First-principles data

PBEsol gives ordered Na0.5Li2.5P (space group P3m1) (+2% biaxial strain in the (0001) plane) an average volume per atom of 16.4 Å3/atom.
MACE-MPA-0 (machine-learned potential) predicts that YTaO4 (space group P-4m2) has a softest optical mode frequency at q = 0 (negative if unstable) of -146.6 1/cm.
LDA gives GeC3O8 (space group C2) (+4.5% biaxial strain in the (001) plane) a harmonic mean of the directional hole effective masses of 2.014 mₑ.
PBEsol predicts that Si2GeSn (space group Pmm2) (+2% uniaxial strain along [001]) has a maximum distance from Sn to its first-shell neighbors of 2.606 angstrom and an average Poisson strain of -0.577 %.
r2SCAN predicts that MnGeO3 (space group R3c) (at 2.5 GPa) (remark: not the ground state) has a volume change of -1.192 %.
PBEsol gives Ni4CuAl5 (space group P-6m2) a volumetric mass density of 5.816 g/cc, a ⟨d_NN⟩ of 2.465 angstrom, a lattice constant a of 2.729 angstrom, a unit cell dimension c of 19.17 angstrom and an avg. NN distance at the Ni site (12 neighbors) of 2.593 angstrom.
MS2 predicts that ordered Mg0.25Cd0.25Zn0.5O (space group Amm2) (+2.4% biaxial strain in the (001) plane, other dimensions held) has an effective mass of electrons of 0.17 mₑ.
PBE gives YGaAlN3 (space group Cm) (+0.75% uniaxial strain along [001]) an average volume per atom of 13.1 Å3/atom.
PBE predicts that Ba2LaSbO6 (space group C2/m) has a θ_D from the mean sound velocity of 316.9 K.
WC gives Ni3Cu3Sn2 (space group Pm) (remark: doubtful: it includes the strain energy of another functional's geometry) a ΔE_f of -0.12 eV per atom.
Measurements on unstrained GeO2 (rutile, P42/mnm) find a band gap of 4.68 eV (10 K, optical absorption). HSE06@PBE predicts that rutile GeO2 (+3.38% shear strain between [110] and [001]) has a computed energy gap of 3.42 eV.
r2SCAN predicts that LaZnPO (space group P4/nmm) (+0.5% biaxial strain in the (100) plane) has an average volume per atom of 18.2 Å3/atom.
PBE gives La2SO6 (space group C2/c) (+1.6% biaxial strain in the (010) plane) a maximum distance from O to its first-shell neighbors of 2.453 angstrom and a strain component in the direction normal to (010) of -1.545 %.
PBE predicts that MnCo6Pt (space group P4/mmm) (+1.5% biaxial strain in the (100) plane) has a largest local spin magnetic moment μ_spin of 2.129 μ_B.
MACE-MPA-0 (machine-learned potential) gives ScNbS4 (space group I-4m2) (at 3 GPa) an average volume per atom of 21.1 Å3/atom.
LDA gives a 2D sheet of NbSSe (+3% biaxial strain in its plane) a mean density of states in a window of roughly ±0.2 eV centred on E_F of 0.975 states/eV per atom.
rSCAN gives a sheet of WS2 a VBM depth below vacuum of 5.99 eV.
revTPSS predicts that MnMo (space group Pm-3m) has an average volume per atom of 13.0 Å3/atom.
PET-OMat-S (machine-learned potential) predicts that Mn2AlB2 MAB phase (space group Cmmm) (-0.8% uniaxial strain along [100]) has a ΔE vs. the undeformed cell of 0.697 meV/atom and a stress along the uniaxial loading direction (positive for tension) of -3.101 GPa.
PBEsol predicts that Sr2NbSnO6 (space group I4/m) has a computed energy gap of 0.00 eV.
LDA gives ordered Hf0.5Zr0.25Ti0.25O2 (space group P-42m) (-1.5% biaxial strain in the (001) plane) a half-trace of the in-plane stress tensor (compression negative) of -8.101 GPa.
optB88-vdW predicts that TiSi2O6 (space group C222) (-0.75% biaxial strain in the (100) plane) (remark: doubtful) has an effective mass of electrons of 2.78 mₑ.
PBE gives HfTa3Cr2C6 (space group C2) (no spin) a mean density of states in a window of roughly ±0.4 eV centred on E_F of 0.646 states/eV per atom.
GW (G₀W₀@PBE) predicts that zinc-blende Si0.5Ge0.5 (at 6 GPa) has a computed minimum vertical band gap of 3.184 eV.